Calculated properties

We ran TPSSh on Cs2InBiI6 (space group Fm-3m) and found that its calculated band gap is 0.98 eV. We ran mBEEF on Co4Ga3Nb (space group I4/mmm, #139) (remark: doubtful: it includes the strain energy of another functional's geometry) and found that its formation energy is -0.40 eV per atom. We ran PET-OMat-S (machine-learned potential) on Co3IrY2 (space group R-3m, #166) and found that its lowest optical phonon at the zone centre (negative if imaginary) is 90.09 cm⁻¹. When ReTi2S2Se4 (space group P3m1) is calculated with r2SCAN+D3(BJ), the volume is 21.3 Å³ per atom. Experiment gives PbTiO3 (I4/m) at ambient pressure a = 12.385, c = 3.82 Å (293 K, synchrotron powder diffraction). Experiment gives PbTiO3 (P4mm) at ambient pressure a density of 7.9 g/cm³ (single crystal). When pre-perovskite PbTiO3 (space group I4/m) (at 15 GPa) is calculated with DFT (r2SCAN), the lattice constant a is 11.56 Å, the lattice constant c is 3.769 Å, the density is 7.998 g/cm³, the mean distance to the nearest neighbour is 1.896 Å, the shortest distance from O to its first shell of neighbours is 1.763 Å and the longest distance from O to its first shell of neighbours is 1.935 Å. When Mg6O8Ti (space group Fm-3m, #225) is calculated with DFT (r2SCAN), the formation energy is -3.09 eV per atom. We ran hybrid DFT (HSE06) on AgAl2LiSe8Sn2 (space group Imm2, #44) and found that its calculated band gap is 0.88 eV. We ran rev-vdW-DF2 on C2F6Te (space group P21/m) and found that its formation energy is -1.28 eV per atom.